First-principles data

Q: What does AM05 give for monoclinic CuAlSSe (Cc, no. 9) (P1 order with 67% unlike pairs)?
A: The theoretical band gap is 1.4 eV.

Q: What does rMS-RPBEl give for tetragonal BaTi2SnO6 (P4/mmm, no. 123) (remark: doubtful)?
A: The hole mass (harmonic mean over directions) is 0.854 m_e.

Task: estimate the PBEsol+DMFT result for rhombohedral CoAgSn6 (R-3, no. 148).
Answer: largest lasting moment of a d shell in the paramagnet 0.138 μB, largest instantaneous moment of a d shell 1.321 μB and mass enhancement of the quasiparticles 1.118

Task: estimate the DFT (r2SCAN) result for rhombohedral Y3In3ZrTe8 (R-3m, no. 166).
Answer: volume 35 Å³ per atom

Task: estimate the SOGGA11 result for Al3As2Sb (P31m).
Answer: mean electron effective mass 0.13 electron masses

Task: estimate the MACE-MPA-0 (machine-learned potential) result for orthorhombic Cs2PtAs2 (Cmcm, no. 63).
Answer: volume 36 Å³ per atom

Q: What does HSE06+D3(BJ) give for monoclinic C12H12S4 (P21/c, no. 14) (at 2 GPa)?
A: The theoretical band gap is 2.1 eV.

Task: estimate the MACE-MPA-0 (machine-learned potential) result for trigonal Cu7Ag2 (P-31m, no. 162).
Answer: volume 13 Å³ per atom

Task: estimate the SevenNet-0 (machine-learned potential) result for Mn2Nb5 (I4/mmm).
Answer: formation energy 0.0 eV per atom

Task: estimate the DFT (r2SCAN) result for Pb2Hg3S4Se (R3m) (remark: doubtful: the gap is so narrow that the bands may be crossed or inverted).
Answer: theoretical smallest direct gap 0.076 eV

Q: What does vdW-DF3-opt1 give for monoclinic Li2CdTe2 (P21/m, no. 11) (at 1.5 GPa)?
A: The mean electron effective mass is 0.31 electron masses.

Q: What does r2SCAN+D3(BJ) give for InAlCl6 (C2) (+0.5% uniaxial strain along [100])?
A: The volume is 24 Å³ per atom.

Q: What does DFT-PBEsol give for tetragonal K2BaPtO4 (I-4m2, no. 119) (+2% biaxial strain in the (001) plane)?
A: The volume is 17 Å³ per atom.

Q: What does DFT-PBEsol give for Mn4FeRu3Ni4In4 (P-43m)?
A: The formation energy is 0.1 eV per atom.

Q: What does DFT (r2SCAN) give for monoclinic CsUO3Br (P21/m, no. 11) (+2% uniaxial strain along [010])?
A: The lowest optical phonon at the zone centre (negative if imaginary) is 26.23 cm⁻¹, the mean electronic relative permittivity is 3.420 and the long-wavelength refractive index (mean over directions) is 1.849.

Q: What does HSE12s give for In3N2P (Cmc21)?
A: The theoretical smallest direct gap is 1.061 eV.

Task: estimate the HSEsol result for tetragonal Y4Hf3 (I4/mmm, no. 139) (remark: doubtful: it relaxed to a cell whose proportions differ from the given one's by over 8%).
Answer: theoretical band gap 0.0 eV

Q: What does DFT (r2SCAN) give for PuSi3 (P4/mmm)?
A: The density of states within about 0.4 eV of the Fermi level is 0.672 states/eV per atom and the largest spin moment on one atom is 4.821 μB.

Task: estimate the MACE-MPA-0 (machine-learned potential) result for Zr2Al2C3 (C2/m).
Answer: lowest optical phonon at the zone centre (negative if imaginary) 124.0 cm⁻¹

Task: estimate the DFT-PBEsol result for orthorhombic PbSn2HgSe4 (Imma, no. 74) (Imma order with 62% unlike pairs).
Answer: formation energy -0.4 eV per atom

Q: What does hybrid DFT (HSE06) give for cubic CaIn (Pm-3m, no. 221)?
A: The volume is 29 Å³ per atom.

Task: estimate the hybrid DFT (HSE06) result for monoclinic BaSP2O8 (C2/m, no. 12).
Answer: theoretical smallest direct gap 3.980 eV

Task: estimate the DFT-PBEsol result for tetragonal calcium metaniobate (CaNb2O6) (P4/mmm, no. 123).
Answer: volume 13 Å³ per atom
Experiment gives CaNb2O6 (Pbcn) a volume of 12.41 Å³/atom (diffraction).

Q: What does DFT (r2SCAN) give for CuPt-ordered InGaP2 (R3m, no. 160) (R3m order with 50% unlike pairs)?
A: The volume is 23 Å³ per atom.